{"compound": "Fe3Co2Al3", "space_group": "#160", "method": "r²SCAN", "volume per atom [Å3/atom]": 11.6}
{"compound": "Ta4BTe5", "space_group": "#12", "method": "r²SCAN", "Ta 5d electron count per atom (filled states)": 4.0, "barycentre of the filled part of the Ta 5d band referenced to the Fermi energy [eV]": -2.96, "B 2p electron count per atom (filled states)": 2.7, "barycentre of the filled part of the B 2p band referenced to the Fermi energy [eV]": -3.66, "Te 5s electron count per atom (filled states)": 1.8, "barycentre of the filled part of the Te 5s band referenced to the Fermi energy [eV]": -11.65}
{"compound": "cubic perovskite BaZrO3", "method": "GW (G0W0@r2SCAN)", "calculated Eg (direct) [eV]": 5.47, "VBM quasiparticle weight Z": 0.76, "QP renormalization factor Z_CBM": 0.82, "calculated energy gap including spin-orbit interaction [eV]": 5.13, "calculated min. direct gap (incl. SOC) [eV]": 5.41, "measured": "smallest direct gap 5.3 eV (cubic perovskite, Γ-Γ), band gap 5.0 eV (perovskite, powder, optical spectroscopy)"}
{"compound": "SrLa2In6", "space_group": "#191", "method": "r²SCAN", "shear modulus μ [GPa]": 31.0, "Young modulus [GPa]": 76.6, "Poisson ratio (ν)": 0.23, "crystallographic density Dx [g/cm³]": 6.75, "bulk modulus B [GPa]": 44.3, "A^U": 1.6}